Compound & Space group & Functional & Remark & Result & measured \\
\hline
CaWO4 & I41/a & RPBE & - & lattice parameter a 5.387 Å; lattice constant c 11.783 Å & a = 5.249, c = 11.374 Å (scheelite) \\
Ag$_{4}$V$_{2}$O$_{7}$ & No. 61 & RPBE & it relaxed far from the starting structure & lattice parameter a 11.860 Å; cell parameter along the b axis 16.495 Å; lattice constant c 20.803 Å & - \\
kagome-staircase Ni$_{3}$V$_{2}$O$_{8}$ & - & BLYP & - & lattice parameter a 6.015 Å; cell parameter along the b axis 11.609 Å; lattice constant c 8.350 Å & a = 5.932, b = 11.385, c = 8.239 Å (299 K, diffraction, on the paper's own axes) \\
α-SnO & No. 129 & vdW-DF3-opt2 & - & lattice parameter a 3.837 Å; lattice constant c 4.846 Å & a = 3.796 Å (litharge type (B10)) \\
Cu3Au-type PtCu$_{3}$ & - & revTPSS & - & lattice parameter a 3.662 Å & a = 3.682 Å (ordered Cu3Au type) \\
BiVO$_{2}$(SeO$_{3}$)$_{2}$ & No. 14 & PBE0 & - & lattice parameter a 6.957 Å; cell parameter along the b axis 7.189 Å; lattice constant c 27.596 Å; unit cell parameter beta 89.08 ° & - \\
CaZn$_{2}$N$_{2}$ & No. 164 & vdW-DF2 & - & lattice parameter a 3.536 Å; lattice constant c 6.210 Å & a = 3.464, c = 6.01 Å (powder X-ray diffraction) \\
1T-HfTe$_{2}$ & No. 164 & PBE0 & - & lattice parameter a 4.002 Å; lattice constant c 7.155 Å & a = 3.949, c = 6.651 Å (octahedral, metal-rich sample) \\
Na$_{2}$B$_{8}$O$_{13}$ & No. 14 & revTPSS & - & lattice parameter a 8.586 Å; cell parameter along the b axis 18.020 Å; lattice constant c 6.599 Å; unit cell parameter beta 94.29 ° & - \\
Ag$_{8}$SiS$_{6}$ & No. 33 & AM05 & it relaxed far from the starting structure & lattice parameter a 14.836 Å; cell parameter along the b axis 7.440 Å; lattice constant c 10.430 Å & a = 15.058, b = 7.436, c = 10.541 Å (298 K, powder XRD, on the paper's own axes) \\
RhSi & No. 14 & LDA & - & lattice parameter a 4.539 Å; cell parameter along the b axis 4.538 Å; lattice constant c 5.508 Å; unit cell parameter beta 115.85 ° & a = 4.589, b = 4.573, c = 5.524 Å (powder, on the paper's own axes) \\
Mg2GeSe4 & Pnma & PBE & - & lattice parameter a 13.637 Å; cell parameter along the b axis 7.940 Å; lattice constant c 6.389 Å & - \\